DFT results

Ge2Si3 in Cm, P substituting for Si (site 4 of 6), 1 in 18 by SCAN -> calculated max. energy gap near E_F 0.809 eV, calculated highest occupied to lowest unoccupied eigenvalue gap 0.000 eV
lautite (AsCuS) in Pnma, (010) facet, film 5.6 angstroms in thickness by r2SCAN meta-GGA -> E_vac − E_CBM 4.01 eV
rock-salt titanium nitride (001) in Fm3̄m, film 6.4 angstroms in thickness by revPBE -> electron work function 2.75 eV [experimental value: TiN (Fm-3m): work function 4.7 eV]
TiVMo6N8 in P-3m1 by r2SCAN meta-GGA -> N(E) within ~0.4 eV of E_F 0.456 states/eV per atom
vacancy-ordered double perovskite cesium hexachlorostannate (111), film 17.9 angstroms in thickness by DFT (PBEsol) -> valence band maximum below the vacuum level 6.83 eV
tetragonal WSi2 in I4/mmm by DFT (PBE) -> atomic volume 13.7 Å³/atom [experimental value: volume 13.48 Å³/atom (diffraction)]
trigonal AlGaN₂ (112̄0) in P3m1, film 6.3 angstroms in thickness by DFT (PBE) -> valence band maximum below the vacuum level 5.82 eV
Al5As4Sb in R3m by PET-OMAD-S (machine-learned potential) -> lowest zone-center optical phonon frequency (negative if imaginary) 41.85 cm^-1
S₂Sb₂SnTe₂, V_{Sb}[0] (next to 3 S and 3 Te) in a sheet, in-plane strain ε_xx = ε_yy = -0.5%, 28 atoms per cell by optB86b-vdW (remark: doubtful: the moment doesn't fit the electron count, so bands are partly filled on this k-mesh) -> total magnetization of the cell 0.555 μ_B, highest spin magnetic moment among all atomic sites 0.038 μ_B
Al3Zn in Pm-3m, Ni substituting for Al, 1 in 24 by DFT (PBE) -> N(E) within ~0.4 eV of E_F 0.394 states/eV per atom
monoclinic GeSb₂SnTe₅ (010) in Cm, film 12.4 angstroms in thickness by DFT (PBE) -> valence band maximum below the vacuum level 4.55 eV
corundum-type gallium oxide by SevenNet-0 (machine-learned potential) -> atomic volume 10.1 Å³/atom [experimental value: Ga2O3 (C2/m): volume 10.44 Å³/atom (273 K, diffraction)]
monoclinic Au₂Cu₅ (100) in C2/m, film 4.4 angstroms in thickness by DFT (PBEsol) -> N(E) within ~0.2 eV of E_F 0.350 states/eV per atom
orthorhombic Mo₂NbTi (010) in Imm2, film 6.7 angstroms in thickness by DFT (PBE) -> electron work function 4.50 eV
BaCaTi2O6 in P4/mmm by DFT (PBE) -> calculated VBM–CBM gap 1.76 eV
CuSi2P3 in P3m1, (11-20) surface, 7.5 Å film by DFT (PBE) -> surface energy 0.53 J m⁻²
monoclinic MoSi₆W₂ (001) in C2/m, film 13.4 angstroms in thickness by WC -> electron work function 3.90 eV
rhombohedral cadmium gallate (CdGa₂O₄) in R3m by GFN1-xTB (tight binding) -> G_Hill 11.24 GPa, VRH Young's modulus 31.41 GPa, single-crystal elastic constant C11 111.8 GPa, single-crystal elastic constant C12 75.61 GPa, single-crystal elastic constant C13 26.30 GPa, single-crystal elastic constant C33 48.94 GPa
orthorhombic BeS₂SeZn₂ (010) in Imm2, film 5.6 angstroms in thickness by revPBE+D3(BJ) -> calculated E_g (direct) 2.627 eV
rhombohedral Bi₂GeTe₄ in R3m, 2D form, 2 ML by PW91 -> calculated VBM–CBM gap 0.00 eV [experimental value: bulk Bi2GeTe4 (trigonal, R-3m): band gap 0.19 eV]
monoclinic Al₃Ga₂InP₆ in Cm by PBE0@PBE -> calculated VBM–CBM gap 2.92 eV
tetragonal Bi₂O₆Zn (001) in P4₂/mnm, film 9.9 angstroms in thickness by WC (remark: doubtful: it includes the strain energy of another functional's geometry) -> surface energy 1.75 J m⁻²
Ga2SeS, neutral S-on-Se antisite in a sheet, 36-atom cell by DFT (PBE) (remark: doubtful) -> valence band maximum below the vacuum level 5.92 eV
cubic aluminum phosphide (110), film 15.5 angstroms in thickness by r2SCAN+D3(BJ) (remark: doubtful: it includes the strain energy of another functional's geometry) -> surface energy 1.19 J m⁻²
orthorhombic CrMnO₄ in Cmmm, V_{Mn}[0], 24 atoms per supercell, pure elements as reference by DFT (PBEsol) -> energy of formation 6.26 eV
trigonal CrSb₂Ti (112̄0) in P3̄m1, film 4.0 angstroms in thickness by DFT (PBE) -> total magnetic moment per atom 0.81 Bohr magnetons per atom
monoclinic hafnium tetrachloride (HfCl₄) in P2/c by vdW-DF-cx (remark: doubtful: it includes the strain energy of another functional's geometry) -> formation enthalpy -2.01 eV atom⁻¹ [experimental value: formation enthalpy -991.9 kJ/mol (298 K)]
double perovskite strontium zinc tungstate (010) in P2₁/c, film 8.4 angstroms in thickness by DFT (PBEsol) -> mean NN distance 1.975 Å, separation of the film's two opposite outermost atomic planes 7.988 Å, shortest interatomic contact 1.779 Å
hexagonal C₂NNb₃ in P6₃22 by DFT (PBEsol) -> formation enthalpy -0.82 eV atom⁻¹
SiSn in R3m, Bi substituting for Sn (site 4 of 5), 5% Bi by r2SCAN meta-GGA (remark: doubtful) -> N(E) within ~0.4 eV of E_F 0.135 states/eV per atom
triclinic Br₅Cl₃NbTa in P1 by PBE+D3(BJ) (remark: doubtful) -> ε_s 7.3
monoclinic B₂Nb₂O₇S in Cm by DFT-LDA (remark: doubtful: it includes the strain energy of another functional's geometry) -> formation enthalpy -2.55 eV atom⁻¹